Simulation summary

crystal; symmetry; system; experimental value; theory; remark; result
ordered Cd0.5Zn0.5S; No. 186; -; -; evGW@r²SCAN; -; calculated band gap 2.9 eV
Bi2ScInO; P4/mmm; -; -; PBEsol; -; formation energy -0.8 eV/atom
Ba; Cmcm; -; Ba (Im-3m): volume = 63.44 Å³/atom (300 K, diffraction); MS1; -; volume 66 Å³/atom
Ga2AlAsSeS2; Cm; -; -; r2SCAN; -; calculated band gap 0.7 eV
VW2C2N; Amm2; on the lattice of NbW2C2N; -; HISS; -; calculated band gap 0.0 eV
ordered Cd0.8Hg0.2Te; No. 82; -; Cd0.8Hg0.2Te (alloy, F-43m): band gap = 1.05 eV (300 K, optical transmission); r2SCAN; -; calculated band gap 0.8 eV
As2 Cu1 In3 S2; No. 115; cell parameters taken from CuIn3P2S2; -; r2SCAN; doubtful: the gap is so narrow that the bands may be crossed or inverted; calculated smallest direct gap 0.090 eV
Co4 Mn1; No. 87; -; -; MEAM (force field); -; bulk modulus 189 GPa
Cu4 S6 Si1 Sn1; No. 8; -; -; PBEsol; -; volume 18 Å³/atom
MgMoAu2; P4/mmm; -; -; r2SCAN; -; "density 12.85 g/cm³; mean distance to the nearest neighbour 2.857 Å; lattice constant a 2.857 Å; lattice constant c 8.140 Å; mean distance from the Au site to its 12 nearest neighbours 2.864 Å"
Ti2RuZn; P4/mmm; -; -; PBEsol; -; volume 15 Å³/atom
Be1 Hg2 Te3; No. 36; -; -; HISS; -; volume 30 Å³/atom
Cl1 O2 Rb1; No. 63; +0.5% (001) biaxial strain; -; PBEsol; -; "energy relative to the unstrained cell 0.111 meV/atom; mean in-plane stress, positive in tension 0.180 GPa"
orthorhombic copper germanium selenide; No. 44; -; -; SG4; -; density of states within about 0.2 eV of the Fermi level 0.152 states/eV per atom
H1 Sc1 Se1; No. 187; -; -; mTASK; -; hole mass (harmonic mean over directions) 0.208 m_e
C1 Si6 Sn1; No. 111; +1.2% (001) biaxial strain; -; HSE06; -; volume 19 Å³/atom
Au1 La2 Li1 O2 Se2; No. 115; -; -; PBEsol; -; calculated smallest direct gap 1.218 eV
In1 N4 Sc1 Y2; No. 139; at a pressure of 3 GPa; -; PBEsol; -; volume 13 Å³/atom
ordered Ba2Mg0.5Cd0.5; No. 123; -; -; SCAN+rVV10; -; volume 47 Å³/atom
Cr1 Rb1 Se2; No. 160; -; -; mTASK; -; magnetic moment 0.8 μB/atom
Be1 Hg1 Mg1 S3; No. 44; -1.5% (001) biaxial strain; -; PBEsol; -; "energy relative to the unstrained cell 2.113 meV/atom; mean in-plane stress, positive in tension -1.133 GPa"
C2 Hg1 N2 S2; No. 14; -; -; MACE-MPA-0+D3(BJ) (machine-learned potential); -; lowest optical phonon at the zone centre (negative if imaginary) 22.99 cm⁻¹
S1 Se2 Te1 Zn4; No. 121; uniaxially strained by -1% along [001]; -; Stillinger-Weber (force field); -; volume 23 Å³/atom
CaAuF5; P-1; -0.5% biaxial strain in the (001) plane; -; PBEsol; -; "lowest optical phonon at the zone centre (negative if imaginary) 59.65 cm⁻¹; mean electronic relative permittivity 2.327; long-wavelength refractive index (mean over directions) 1.525"
SrIr3Ga2; P6/mmm; -; -; MS1; doubtful; density of states within about 0.2 eV of the Fermi level 0.526 states/eV per atom
Au2 S2 Se1 Sn1; No. 36; -; -; r²SCAN+rVV10; -; calculated band gap 1.5 eV
Al2 Mg1 S3 Se1; No. 8; -; -; r2SCAN; -; volume 23 Å³/atom
Ni2AuCd; P4/mmm; +1% uniaxial strain along [100], other dimensions held; -; r²SCAN+SOC; -; calculated band gap 0.0 eV
chalcopyrite cadmium tin phosphide; No. 122; strained +4.5% in shear between [110] and [001]; -; PBEsol; -; "energy relative to the unstrained cell 6.481 meV/atom; shear stress 1.839 GPa"
ordered InAs0.25P0.75; No. 221; +2% strain along the [110] axis, no transverse cell relaxation; -; r2SCAN; without LO-TO splitting; highest zone-center phonon 244 cm-1
C1 Nb4 P1 Sb2; No. 164; -; -; PET-OMat-S (machine-learned potential); -; lowest optical phonon at the zone centre (negative if imaginary) 80.15 cm⁻¹
Bi2O3; P-421c; -; volume = 16.91 Å³/atom (diffraction); PET-OMat-S (machine-learned potential); -; volume 19 Å³/atom